DFT results

Within hybrid DFT (HSE06), Ti2Rh (I4/mmm) (-2.4% biaxial strain in the (001) plane) is found to have a V/N of 14.7 Å³/atom.

Within PET-MAD-S 1.6 (machine-learned potential), I₄K₂Mg (I4/mmm) is found to have a V/N of 42.1 Å³/atom.

GeTaV (Fmmm) was studied in hybrid DFT (HSE06), where its V/N equals 15.5 Å³/atom.

Lu3CuO6 (P-1) (+1% uniaxial strain along [100]) was studied in MACE-MPA-0 (machine-learned potential), where its V/N equals 12.4 Å³/atom.

Within PET-OMat-S (machine-learned potential), Ag₂InTa (P2/m) is found to have a V/N of 19.0 Å³/atom.

CdSe₃TeZn₃ (R3m) was studied in hybrid DFT (HSE06), where its V/N equals 26.0 Å³/atom.

Ba2MgCu (R3m) was studied in HISS, where its V/N equals 43.6 Å³/atom.

Within HISS, Al₄CuIr (C2/m) is found to have a V/N of 14.1 Å³/atom.

Within PET-OMat-S (machine-learned potential), Au₄PdSr (P6̄m2) is found to have a V/N of 21.2 Å³/atom.

Within DFT (r2SCAN), sodium tin trichloride (NaSnCl₃) (R3c) is found to have a V/N of 30.1 Å³/atom.

CuMoNbTi (F4̄3m) (under biaxial strain of -1% in the (001) plane) was studied in TM, where its V/N equals 15.3 Å³/atom.

Cd₃Mg₂S₅ (R3̄m) was studied in r2SCAN+SOC, where its V/N equals 19.2 Å³/atom.

Within WC, BeZnGeTe4 (I-4) is found to have a V/N of 27.5 Å³/atom.

Within AM05+U, lanthanum vanadate (LaVO₄) (I4₁/a) is found to have a V/N of 13.4 Å³/atom. Measurements on LaVO4 (P21/c) find a volume of 13.90 Å³/atom (293 K, diffraction).

NbNi₄Pt (F4̄3m) was studied in r2SCAN-L, where its V/N equals 12.4 Å³/atom.

Fe₃Mn₂NiPt₆ (C2/m) was studied in HISS (remark: not the ground state; doubtful: the cell isn't fully relaxed), where its V/N equals 14.7 Å³/atom.